{"formula": "smithsonite (ZnCO3)", "case": "+1.6% biaxial strain in the (0001) plane", "xc": "MACE-MPA-0 (machine-learned potential)", "volume [Å³ per atom]": 10.0, "lab value": "unstrained ZnCO3 (R-3c): volume 9.39 Å³/atom (diffraction)"}
{"formula": "Ga", "sg": "Fm-3m", "xc": "PBE+D3", "volume [Å³ per atom]": 18.3, "lab value": "Ga (Cmcm): volume 18.63 Å³/atom (220 K, diffraction)"}
{"formula": "Ag3NbO4", "sg": "C2/c", "xc": "DFT (LDA)", "remark": "doubtful: it includes the strain energy of another functional's geometry", "enthalpy of formation [eV/atom]": -1.27}
{"formula": "InSbNAs", "sg": "P3m1", "xc": "DFT (r2SCAN)", "remark": "doubtful: the gap is so narrow that the bands may be crossed or inverted", "computed direct gap E_g,dir [eV]": 0.279}
{"formula": "corundum-type Ti2O3", "sg": "R-3c", "case": "+0.5% uniaxial strain along [0001]", "xc": "DFT-PBEsol", "cell length a [Å]": 5.036, "c-axis lattice parameter [Å]": 13.96, "ρ [g/cc]": 4.671, "mean nearest-neighbour distance [Å]": 2.001, "shortest O nearest-neighbour distance [Å]": 2.001, "distance from O to its farthest first-shell neighbor [Å]": 2.058, "lab value": "unstrained Ti2O3 (R-3c): density 4.53 g/cm³ (298 K); unstrained Ti2O3 (corundum, R-3c): a = 5.155, c = 13.61 Å"}
{"formula": "MgPbO2", "sg": "P4mm", "xc": "rev-vdW-DF2", "cell length a [Å]": 3.992, "ρ [g/cc]": 6.242, "mean nearest-neighbour distance [Å]": 2.104}
{"formula": "TiSiO4", "sg": "C2", "case": "+2% biaxial strain in the (010) plane", "xc": "MACE-MPA-0 (machine-learned potential)", "volume [Å³ per atom]": 16.5}
{"formula": "hcp Mg", "sg": "P63/mmc", "xc": "BLYP", "elastic tensor component C33 [GPa]": 58.56, "elastic tensor component C44 [GPa]": 17.95, "polycrystalline Poisson's ratio ν (Hill average)": 0.269, "polycrystalline P-wave velocity [km/s]": 5.641, "transverse wave speed c_T in a polycrystalline solid [km/s]": 3.171, "Debye temperature (elastic) [K]": 368.6, "lab value": "C33 61.7 GPa (experimental value quoted from the AIP Handbook), C44 16.4 GPa (hcp, single crystal), Poisson's ratio 0.291 (293 K, isotropic aggregate), longitudinal speed of sound 5.77 km/s (polycrystal, 295 K), transverse speed of sound 3.05 km/s (drawn, annealed), Debye temperature 405 K (hcp, calorimetric, low-temperature limit (0 K))"}
{"formula": "Ti3WSi8", "sg": "Cm", "xc": "DFT (r2SCAN)", "enthalpy of formation [eV/atom]": -0.38}
{"formula": "FePt2Ni2", "sg": "Imm2", "xc": "DFT-PBEsol", "volume [Å³ per atom]": 12.7}
{"formula": "L12 PdAu3", "sg": "Pm-3m", "xc": "WC", "density of states within about 0.2 eV of the Fermi energy [states/eV per atom]": 0.352, "mean Fermi velocity ⟨v_F⟩ [10⁵ m/s]": 9.056}
{"formula": "MgZnSe2", "sg": "P3m1", "case": "+2.4% biaxial strain in the (0001) plane, other dimensions held", "xc": "PET-OMAD-S (machine-learned potential)", "E_strain [meV/atom]": 9.958, "mean in-plane normal stress in the tension-positive convention [GPa]": 2.586}
{"formula": "CuAu-ordered CuInSe2", "xc": "DFT-PBE", "cell length a [Å]": 4.174, "c-axis lattice parameter [Å]": 5.838, "ρ [g/cc]": 5.490, "mean nearest-neighbour distance [Å]": 2.499, "shortest Cu nearest-neighbour distance [Å]": 2.446, "distance from Cu to its farthest first-shell neighbor [Å]": 2.446, "lab value": "CuInSe2 (chalcopyrite, I-42d): density 5.77 g/cm³"}
{"formula": "Ru5Pt3Ni2", "sg": "P2/m", "case": "on the lattice of Fe5Pt3Ni2", "xc": "DFT (LDA)", "remark": "doubtful", "density of states within about 0.2 eV of the Fermi energy [states/eV per atom]": 1.162}
{"formula": "Pd5InAs", "sg": "P4/mmm", "case": "-1.5% biaxial strain in the (001) plane", "xc": "DFT (LDA)", "density of states within about 0.2 eV of the Fermi energy [states/eV per atom]": 0.146}
{"formula": "Cd2BiPTe6", "sg": "P31m", "xc": "PBE+D3(BJ)", "density of states within about 0.2 eV of the Fermi energy [states/eV per atom]": 0.463}
{"formula": "1T-SnS2", "xc": "hybrid DFT (HSE06)", "computed energy band gap [eV]": 1.89, "lab value": "band gap 2.3 eV (hexagonal)"}
{"formula": "rutile-type ZrO2", "case": "-1.2% biaxial strain in the (100) plane", "xc": "DFT-PBE", "computed energy band gap [eV]": 3.53, "lab value": "ZrO2 (phase not stated): band gap 5.8 eV (gate oxide)"}
{"formula": "Al3BN4", "sg": "Cm", "xc": "DFT-PBEsol", "hole effective mass m_h* harmonically averaged over directions [m_e]": 0.782}
{"formula": "Sc4CoP", "sg": "P4/mcc", "xc": "DFT-PBE", "volume [Å³ per atom]": 19.0}
{"formula": "CdSiPSb", "sg": "R3m", "xc": "DFT-PBEsol", "enthalpy of formation [eV/atom]": 0.24}
{"formula": "KMnSb", "sg": "P4/nmm", "xc": "PET-OMat-S (machine-learned potential)", "shear modulus (VRH average) [GPa]": 13.06, "Hill-averaged Young's modulus [GPa]": 33.05, "polycrystalline Poisson's ratio ν (Hill average)": 0.266, "polycrystalline P-wave velocity [km/s]": 3.254, "transverse wave speed c_T in a polycrystalline solid [km/s]": 1.838, "Debye temperature (elastic) [K]": 193.9}
{"formula": "PbAs2S4", "sg": "Pnma", "xc": "PET-MAD-S 1.6 (machine-learned potential)", "enthalpy of formation [eV/atom]": -0.30}
{"formula": "MgLa2CrO6", "sg": "R-3", "xc": "DFT-PBE", "ρ [g/cc]": 6.229, "mean nearest-neighbour distance [Å]": 2.038, "cell length a [Å]": 5.574, "c-axis lattice parameter [Å]": 13.38, "average Cr-site bond length (6 nearest neighbors) [Å]": 1.924}
{"formula": "RbKPtI6", "sg": "F-43m", "case": "+0.75% uniaxial strain along [111]", "xc": "DFT-PBEsol", "remark": "doubtful: the gap is so narrow that the bands may be inverted", "hole effective mass m_h* harmonically averaged over directions [m_e]": 0.723}
{"formula": "Pb2ZrTiO6", "sg": "P4/mmm", "xc": "DFT-PBEsol", "remark": "doubtful; without LO-TO splitting", "top zone-centre optical mode [cm-1]": 740}
{"formula": "KNa3Ga6", "sg": "I4mm", "xc": "DFT-PBEsol", "remark": "doubtful: the k-mesh, or the interpolation on it, may be too coarse", "density of states within about 0.2 eV of the Fermi energy [states/eV per atom]": 0.070}
{"formula": "Al5P3As2", "sg": "Imm2", "xc": "PET-OMAD-S+D3(BJ) (machine-learned potential)", "enthalpy of formation [eV/atom]": -0.45}
{"formula": "CdTe5", "sg": "Pmna", "case": "+1% uniaxial strain along [010], other dimensions held", "xc": "r2SCAN+D3(BJ)-ATM", "density of states within about 0.4 eV of the Fermi energy [states/eV per atom]": 0.482}
{"formula": "NaLiY2Te4", "sg": "Cm", "xc": "SevenNet-l3i5 (machine-learned potential)", "minimum optical phonon frequency ω_min at the Γ point (imaginary modes negative) [cm-1]": 37.91}
{"formula": "rhombohedral WS2", "xc": "SevenNet-l3i5+D3(BJ) (machine-learned potential)", "K_0 [GPa]": 64, "lab value": "WS2 (P63/mmc): bulk modulus 61 GPa"}
{"formula": "CsTlAs2F12", "sg": "P-1", "xc": "DFT-PBEsol", "shear modulus (VRH average) [GPa]": 6.28, "Hill-averaged Young's modulus [GPa]": 16.77, "polycrystalline Poisson's ratio ν (Hill average)": 0.337, "polycrystalline P-wave velocity [km/s]": 2.362, "transverse wave speed c_T in a polycrystalline solid [km/s]": 1.173}